First-principles data

DFT (LDA) gives Ba₂SrSb₂ (space group P3̄m1) an atomic volume of 40 Å³ per atom.
DFT-r2SCAN gives Ba₃In₂O₆ (space group I4/mmm) an atomic volume of 17 Å³ per atom. Measurements on Ba3In2O6 (I4/mmm) find a volume of 17.29 Å³/atom (diffraction).
DFT-r2SCAN gives BaGeAs₂O₈ (space group C2/m) ((001) biaxial strain, ε = -2%) an atomic volume of 14 Å³ per atom.
PET-OMAD-S (machine-learned potential) predicts that AgTlSe (space group Pnma) (-2.4% biaxial strain in the (010) plane) has an atomic volume of 23 Å³ per atom. Experimentally, unstrained AgTlSe (Pnma) has a volume of 25.11 Å³/atom (diffraction).
DFT-HSE06 gives Mg₄CuGa (space group I422) an atomic volume of 19 Å³ per atom.
DFT-PBEsol predicts that ordered Cd₀.₇₅Zn₀.₂₅S₀.₅Te₀.₅ (space group P3m1) (at 6 GPa) has an atomic volume of 25 Å³ per atom.
PET-MAD-S 1.6 (machine-learned potential) predicts that KClF (space group I4/mmm) has an atomic volume of 22 Å³ per atom.
N12 gives Ga4NP2Bi (space group Pmm2) an atomic volume of 20 Å³ per atom.
DFT-r2SCAN predicts that Ga₂AlN₂P (space group Imm2) has an atomic volume of 14 Å³ per atom.
SevenNet-l3i5 (machine-learned potential) gives In (space group I4/mmm) an atomic volume of 28 Å³ per atom. Experimentally, it has a volume of 26.02 Å³/atom (diffraction).
DFT-r2SCAN gives rock salt cadmium monosulfide ((110) biaxial strain, ε = -1%) an atomic volume of 20 Å³ per atom. Experiment gives unstrained CdS (F-43m) a volume of 24.81 Å³/atom (diffraction).
PET-MAD-S 1.6 (machine-learned potential) predicts that YZrCu₂Ge₂ (space group P6̄m2) has an atomic volume of 18 Å³ per atom.
DFT-PBEsol predicts that lanthanum sesquioxide (space group R3̄) has an atomic volume of 18 Å³ per atom. Experiment gives La2O3 (Ia-3) a volume of 18.62 Å³/atom (diffraction).
PET-OMAD-S (machine-learned potential) gives InMgBi (space group F-43m) (at 3 GPa) an atomic volume of 28 Å³ per atom.
DFT-r2SCAN gives ScCdPt₄ (space group F4̄3m) an atomic volume of 17 Å³ per atom.
DFT-r2SCAN gives Nb5Ag (space group Cmmm) (-1.5% uniaxial strain along [100]) an atomic volume of 18 Å³ per atom.
HSE12 gives TaNbZn (space group P4/nmm) an atomic volume of 17 Å³ per atom.
DFT-PBEsol gives TaPd₂ (space group C2/m) an atomic volume of 15 Å³ per atom. When TaPd2 (Immm) is measured, the volume is 15.36 Å³/atom (diffraction).
DFT-PBEsol predicts that Na₂ScPS₄ (space group P2/m) has an atomic volume of 19 Å³ per atom.
optB88-vdW gives L12 zirconium trialuminide (space group Pm3̄m) an atomic volume of 17 Å³ per atom. Experiment gives ZrAl3 (I4/mmm) a volume of 17.34 Å³/atom (diffraction).
HSE12s predicts that ScAsSe (space group I4/mmm) has an atomic volume of 19 Å³ per atom.
MACE-MPA-0 (machine-learned potential) gives Mg₂HgZn₃Te₆ (space group P3m1) an atomic volume of 33 Å³ per atom.
PET-OMat-S+D3(BJ) (machine-learned potential) gives ordered Cd₀.₇₅Zn₀.₂₅S₀.₂₅Te₀.₇₅ (space group R3m) ((112̄0) biaxial strain, ε = +3%) an atomic volume of 32 Å³ per atom.
DFT (LDA) predicts that SrPt₂ZnCd (space group I4̄m2) has an atomic volume of 20 Å³ per atom.